Computed values

| Crystal | Symmetry | System | Functional | Result | expt. |
|---|---|---|---|---|---|
| orthorhombic ordered Ta₀.₅Nb₀.₅ | Cmmm | - | PET-OMat-S (machine-learned potential) | volume 18.3 Å³/atom | - |
| cubic SnAgLi₂ | F-43m | - | r2SCAN meta-GGA | density of states within about 0.2 eV of the Fermi level 0.258 states/eV per atom; mean Fermi velocity 10.37 10⁵ m/s | - |
| TaV3O8 | Amm2 | +1% uniaxial strain along [010] | r2SCAN meta-GGA | density of states within about 0.4 eV of the Fermi level 0.290 states/eV per atom; spin polarisation near the Fermi level 99.91 %; largest spin moment on one atom 1.694 μB | - |
| wurtzite CdSe | - | - | PW91 | volume 29.3 Å³/atom | volume 28.05 Å³/atom (diffraction) |
| tetragonal AlCeGe | I4₁md | +1.5% uniaxial strain parallel to [100] | DFT (PBEsol) | magnetic moment 0.31 μB/atom | unstrained AlCeGe (I41md): saturation moment per atom 0.2667 μB (in a saturating field, along a, 1.8 K, vibrating-sample magnetometry at 140 kOe) |
| trigonal BiTe | P-3m1 | - | GFN1-xTB (tight binding) | volume 30.9 Å³/atom | volume 33.94 Å³/atom (diffraction) |
| TiVC2 | R-3m | -3% biaxial strain in the (11-20) plane | DFT (PBE) | density of states within about 0.2 eV of the Fermi level 0.395 states/eV per atom; mean Fermi velocity 4.186 10⁵ m/s; mean in-plane stress, positive in tension -20.50 GPa | - |
| trigonal ordered In₀.₅Ga₀.₂₅Al₀.₂₅N | P3m1 | under biaxial strain of +0.8% in the (0001) plane | DFT-LDA | theoretical band gap 0.63 eV | - |